First-principles data

- MnP-type IrSi (Pnma): DFT (LDA) (remark: doubtful: it includes the strain energy of another functional's geometry) E_form -0.7 eV per atom; vs observed: formation enthalpy -127.6 kJ/mol (powder, high-temperature mixing calorimetry)
- Cd2Ge2PBiAs2 (C2, #5): PET-OMat-S (machine-learned potential) E_form 0.0 eV per atom
- CuNbO3 (P-1): DFT-r2SCAN E_form -2.1 eV per atom
- AgCuIn2Te3S (Cm): PET-MAD-S 1.6 (machine-learned potential) E_form -0.4 eV per atom
- In6AlGaSb8 (indium aluminum gallium antimonide) (Amm2, #38): SevenNet-l3i5+D3(BJ) (machine-learned potential) E_form -0.1 eV per atom
- Fe-Co-Ni compound Fe2Co5Ni3 (P3m1, #156): vdW-DF-C09 (remark: doubtful: it includes the strain energy of another functional's geometry) E_form 0.0 eV per atom
- SnMg3SSe3 (Cm, #8): DFT-r2SCAN E_form -1.2 eV per atom
- Rb2CuAuCl6 (I4/mmm): DFT-r2SCAN E_form -1.3 eV per atom
- RbLaSe2 (rubidium lanthanum selenide) (R-3m, #166): PET-OMat-S+D3(BJ) (machine-learned potential) E_form -1.8 eV per atom
- Sc3O (R-3c): DFT-PBEsol E_form -1.5 eV per atom
- UPtSn (P-62m): DFT-r2SCAN (remark: doubtful: it includes the strain energy of another functional's geometry) E_form -0.7 eV per atom
- BaCaGe (barium calcium germanide) (Pnma, #62): DFT-PBEsol E_form -0.6 eV per atom
- Sc3Y5As7P (R3m, #160): DFT-r2SCAN E_form -1.7 eV per atom
- W-Ru-Ni compound W2RuNi (I4/mmm, #139): MS1 (remark: doubtful: it includes the strain energy of another functional's geometry) E_form 0.0 eV per atom
- ZrTiTe3 (zirconium titanium telluride) (P21/m, #11): r2SCAN+D3(BJ)-ATM E_form -1.0 eV per atom
- rubidium hexafluoroscandate (Fm-3m, #225): DFT-r2SCAN E_form -3.5 eV per atom
- Ru5Ir3AgCu (P3m1): OFR2 (remark: doubtful: it includes the strain energy of another functional's geometry) E_form 0.2 eV per atom
- Au2Cu2SnBi (I4mm): DFT-r2SCAN E_form 0.0 eV per atom
- Ag2BiAlS4 (silver bismuth aluminum sulfide) (Pmn21, #31): MACE-MPA-0 (machine-learned potential) E_form -0.5 eV per atom
- In4Na4As3P (P1, #1): DFT-PBEsol E_form -0.3 eV per atom
- AgCu3Sb4S8 (Pm, #6): PET-MAD-S 1.6 (machine-learned potential) E_form -0.3 eV per atom
- TiMnRhGe (titanium manganese rhodium germanide) (F-43m, #216): rev-vdW-DF2 (remark: doubtful: it includes the strain energy of another functional's geometry) E_form -0.6 eV per atom
- Sb4As2Te3S (Cm, #8): DFT (LDA) (remark: doubtful: it includes the strain energy of another functional's geometry) E_form -0.1 eV per atom
- NaAuCo2O4 (sodium gold cobalt oxide) (C2/m, #12): SOGGA (remark: doubtful: it includes the strain energy of another functional's geometry) E_form -0.9 eV per atom
- Mg2C3 (Pnnm): MS-PBEl E_form 0.1 eV per atom; vs observed: formation enthalpy 79.5 kJ/mol, or 0.1648 eV/atom (quoted from the NIST-JANAF tables)
- Li2ScInTe4 (lithium scandium indium telluride) (Fdd2, #43): r2SCAN+rVV10 (remark: doubtful: it includes the strain energy of another functional's geometry) E_form -1.0 eV per atom
- SrCu2SiS4 (I-42m): DFT-r2SCAN E_form -1.1 eV per atom
- RhCaGeSi2 (I4mm, #107): BLYP (remark: doubtful: it includes the strain energy of another functional's geometry) E_form -0.5 eV per atom
- AuRb4KO2Te (P4/mmm, #123): r2SCAN+rVV10 (remark: doubtful: it includes the strain energy of another functional's geometry) E_form -1.2 eV per atom
- V-Ru compound V7Ru (I4/mmm, #139): r2SCAN+SOC (remark: doubtful: it includes the strain energy of another functional's geometry) E_form -0.2 eV per atom
- LaYAgZn (F-43m): OFR2 (remark: doubtful: it includes the strain energy of another functional's geometry) E_form -0.3 eV per atom
- Ni-Pt-Al compound Ni7PtAl4 (Pm, #6): DFT-r2SCAN E_form -0.6 eV per atom